First-principles data

Task: estimate the DFT-r2SCAN result for Fe3GaGe2 in P6/mmm (remark: doubtful).
Answer: V/N 14.6 Å^3/atom

Q: What does DFT-r2SCAN give for monoclinic Hf4ZrTi3O4 in #8 (-1.6% biaxial strain in the (010) plane)?
A: The longest O–neighbour distance in the first coordination sphere is 2.301 Å and the perpendicular strain ε_⊥ along the (010) normal is 1.061 %.

Q: What does DFT-r2SCAN give for cubic Ru7Co in #225?
A: The mean density of states in a window of roughly ±0.2 eV centred on E_F is 1.019 states/eV per atom.

Q: What does DFT-HSE06 give for tetragonal Cs5AuO2Se in #123?
A: The theoretical energy gap is 2.27 eV.

Task: estimate the DFT-PBEsol result for tetragonal NbAg3 in #129 (-1% uniaxial strain along [001]).
Answer: mean density of states in a window of roughly ±0.2 eV centred on E_F 0.441 states/eV per atom, E(ε) − E(0) 0.659 meV atom⁻¹ and applied uniaxial stress (σ > 0 for tension) -1.147 GPa

Task: estimate the DFT-r2SCAN result for tetragonal Be2SnPbAs4 in #82 (at 3 GPa).
Answer: V/N 21.9 Å^3/atom

Q: What does DFT-HSE06 give for SnTiTe4 in P2/m?
A: The theoretical energy gap is 0.00 eV.

Q: What does DFT-PBEsol give for trigonal Cr4Zn2CAs in #164?
A: The total magnetic moment per atom is 0.09 μ_B/atom.

Task: estimate the TM result for BaCoO2 in Cmme (remark: doubtful: the run may have ended in a false, metastable or unconverged electronic or spin state).
Answer: mean density of states in a window of roughly ±0.4 eV centred on E_F 0.659 states/eV per atom and largest single-site spin moment (m_max) 2.111 μB

Q: What does DFT-PBEsol give for trigonal YGeTaO6 in #149 (-2% biaxial strain in the (0001) plane)?
A: The E_onset (α = 10 μm⁻¹) is 4.328 eV, the optical reflectivity at a wavelength of 589 nm is 14.67 %, the refractive index n (λ = 589 nm) is 2.241, the k at 589 nm is 0.000, the refractive index n (λ = 193 nm) is 2.103 and the k at 193 nm is 0.770.

Q: What does GAM give for trigonal B6PAs3Sb2 in #156?
A: The average electron effective mass is 0.36 m_0.

Task: estimate the HSE06+BSE result for tetragonal ScZrTaO6 in #102 (at 20 GPa).
Answer: index of refraction at 589 nm (excitons included) 2.322

Q: What does DFT-PBEsol give for rhombohedral Li2SnF6 in #146 (on the lattice of Li2PbF6)?
A: The elastic stiffness constant C33 is 46.35 GPa, the elastic stiffness constant C44 is 12.80 GPa, the isotropic Poisson ratio (VRH) is 0.236, the isotropic aggregate V_P is 3.725 km/s, the transverse elastic wave velocity in the polycrystal is 2.188 km/s and the Debye temperature derived from elastic moduli is 310.7 K.

Q: What does DFT-r2SCAN give for monoclinic CoPS in #14?
A: The theoretical energy gap is 0.52 eV.
Experimentally, CoPS (pyrite-type derivative, tetragonal) has a band gap of 0.4 eV (298 K).

Task: estimate the DFT-HSE06 result for CaIrO3-type Ga2O3 in #63.
Answer: theoretical energy gap 3.27 eV
As measured, Ga2O3 (beta (monoclinic), C2/m) has a band gap of 4.7 eV (XPS O 1s energy loss).

Task: estimate the BEEF-vdW result for orthorhombic La3CeCu2O8 in #38 (at 4 GPa).
Answer: V/N 14.0 Å^3/atom

Task: estimate the DFT-PBEsol result for Mo2RhPt in Cmmm.
Answer: formation enthalpy -0.25 eV per atom

Q: What does WC give for Pd8Zn2Sb in C2/m?
A: The mean density of states in a window of roughly ±0.4 eV centred on E_F is 0.466 states/eV per atom.

Q: What does MACE-MPA-0 (machine-learned potential) give for rhombohedral PbBi2HfO6 in #146 (remark: without LO-TO splitting)?
A: The ω_max(Γ) is 561 cm-1.

Task: estimate the TASK result for N in P63/mmc (remark: doubtful).
Answer: directionally averaged hole effective mass (harmonic mean) 3.559 m_0

Q: What does AM05 give for cubic Hf3Pd in #223?
A: The mean density of states in a window of roughly ±0.2 eV centred on E_F is 1.176 states/eV per atom.

Task: estimate the optB88-vdW result for orthorhombic O in #67.
Answer: average electron effective mass 0.56 m_0

Q: What does WC give for cubic Mo3Rh in #223?
A: The mean density of states in a window of roughly ±0.2 eV centred on E_F is 1.345 states/eV per atom.

Task: estimate the DFT-PBEsol result for hexagonal ordered Si0.5Ge0.5 in #187 (-1.5% biaxial strain in the (10-10) plane) (remark: without LO-TO splitting).
Answer: ω_max(Γ) 476 cm-1
Experiment gives Si0.5Ge0.5 (diamond-type random alloy, Fd-3m) a highest zone-centre phonon of 490 cm⁻¹ (film, 300 K, Raman scattering).